DFT results

Q: What does PW91 give for the (11-20) surface of Al2GaP2As (space group P3m1) (5.9 Å film)?
A: The VBM depth below vacuum is 5.50 eV.

Task: estimate the GGA-PBE result for the WZ indium phosphide(11-20) surface (6.3 Å slab).
Answer: VBM depth below vacuum 5.49 eV
When InP (F-43m) is measured, the ionisation energy is 5.75 eV.

Q: What does LAK give for a two-dimensional crystal of GeSe6Sn2 (space group P-31m, No. 162) (3 monolayers)?
A: The VBM depth below vacuum is 6.15 eV.

Q: What does GGA-PBE give for a two-dimensional crystal of rhombohedral germanium selenide (2 monolayers) (remark: doubtful)?
A: The VBM depth below vacuum is 5.45 eV.
As measured, GeSe (orthorhombic (GeS-type, Pnma)) has an ionisation energy of 5.47 eV (photoemission).

Q: What does GGA-PBE give for the w-boron nitride(11-20) surface (5.1 Å slab)?
A: The VBM depth below vacuum is 6.56 eV.

Task: estimate the PW91 result for the GeSc2SeTe3(100) surface (space group Imm2, No. 44) (14.3 Å slab).
Answer: VBM depth below vacuum 4.72 eV

Task: estimate the GGA-PBE result for the titanium dioxide(001) surface (space group Pnma, No. 62) (18.0 Å slab).
Answer: VBM depth below vacuum 6.59 eV
As measured, TiO2 (P42/mnm) has an ionisation energy of 7.36 eV (single crystal, (001) face, photoelectron spectroscopy).

Q: What does GGA-PBEsol give for the chalcopyrite silver gallium selenide(110) surface (space group I-42d, No. 122) (6.3 Å slab)?
A: The VBM depth below vacuum is 5.76 eV.

Q: What does AM05 give for the As3In6P2Sb(10-10) surface (space group P31m, No. 157) (6.4 Å slab)?
A: The VBM depth below vacuum is 5.05 eV.

Q: What does PBE+D3(BJ) give for a two-dimensional crystal of gold(I) iodide (space group P4_2/ncm, No. 138) (2 monolayers)?
A: The VBM depth below vacuum is 4.85 eV.

Task: estimate the GGA-PBEsol result for the ordered Hg0.4Zn0.6S(11-20) surface (space group R3m, No. 160) (3.9 Å slab).
Answer: VBM depth below vacuum 5.90 eV

Task: estimate the r²SCAN result for the scandium oxide(0001) surface (space group R-3c, No. 167) (9.6 Å slab).
Answer: VBM depth below vacuum 8.42 eV